- Zr2N2S (P-3m1), at 4 GPa: PBEsol volume per atom 13.9 A^3/atom [lab value: Zr2N2S (P-3m1) at ambient pressure: volume 14.43 Å³/atom (diffraction)]
- Nb3V (Fm-3m): PET-OMAD-S (machine-learned potential) volume per atom 16.4 A^3/atom